First-principles data

At the DFT (r2SCAN) level, Nb3Pd2 [I4/mmm] shows a density of states within about 0.2 eV of the Fermi energy of 0.764 states/eV per atom. According to DFT (r2SCAN), SrCoSi [P4/nmm] has a heat of formation of -0.4 eV atom⁻¹. At the optB86b-vdW level, a (0001)-oriented surface of Ni3Ti-type TiPt3 (4.5 Å thick film) shows an E_vac − E_F of 5.6 eV. When TiPt3 (Pm-3m) is measured, the work function is 5.02 eV (single crystal, (111) face, ultraviolet photoelectron spectroscopy). At the DFT (r2SCAN) level, La3PtCu [C2/m] shows a volume per atom of 28 A^3/atom. At the DFT (PBEsol) level, Pb at the Sb position (Pb_Sb) in Ca6NiSb2 [P-62m] (1 out of 12) shows a density of states within about 0.4 eV of the Fermi energy of 0.619 states/eV per atom. According to DFT (r2SCAN), Pd5Au2Sb [I4/mmm] has a density of states within about 0.2 eV of the Fermi energy of 0.402 states/eV per atom. At the DFT (PBEsol) level, a (11-20)-oriented surface of Ga4AlN2As3 [R3m] (5.5 Å thick film) shows a mean nearest-neighbour (NN) spacing of 2.159 Å, a geometric slab thickness excluding atomic radii of 4.648 Å and a minimum distance between any two atoms of 1.854 Å. According to hybrid DFT (HSE06), a (10-10)-oriented surface of Ba2TiMnSe6 [P-3m1] (12.0 Å thick film) (remark: not the ground state) has a magnetic moment per atom of 0.3 μB per atom. At the DFT (PBEsol) level, Zr at the Ti position (Zr_Ti) in HfTiMn4 [F-43m] (1 out of 4) shows an energy of substitution of 0.3 eV. At the DFT (r2SCAN) level, As at the vanadium position (As_V) in tetragonal scheelite BiVO4 (1 out of 4) (remark: doubtful: it includes the strain energy of another functional's geometry) shows an energy of substitution of 4.1 eV. According to r²SCAN+rVV10, Y at the Mg position (Y_Mg) in layered hexagonal MgMoN2 (1 out of 8) (remark: doubtful: the moment doesn't fit the electron count, so bands are partly filled on this k-mesh) has a total magnetic moment per cell of 0.874 μB and a maximum spin magnetic moment on a single atom of 0.074 μB. At the DFT (PBEsol) level, Ba5Nb4O15 [P-3m1] (remark: doubtful) shows a directionally averaged hole effective mass (harmonic mean) of 1.472 m_e. At the DFT (LDA) level, a neutral He interstitial in SbSI [C2/m] (36-atom cell) shows a calculated largest spacing between adjacent energy levels near the Fermi level of 1.213 eV and a calculated energy gap between occupied and unoccupied states of 1.213 eV. Measurements on undoped SbSI (phase not stated) find a band gap of 1.84 eV (indirect, microrods). According to hybrid DFT (HSE06), a neutral missing Si atom (v_Si) in SrRhGe2Si [I4mm] (45-atom supercell) has a density of states within about 0.4 eV of the Fermi energy of 0.312 states/eV per atom. According to DFT (PBEsol), Ni12AlAs3 [P4/mmm] has a heat of formation of -0.3 eV atom⁻¹. According to hybrid DFT (HSE06), a neutral Cd vacancy (site 4 of 5) in Pb3Cd5S6Te2 [Cm] (32-atom cell) has an average outward breathing displacement of the defect's nearest neighbours of 0.300 Å and a maximum host-atom displacement of 1.541 Å.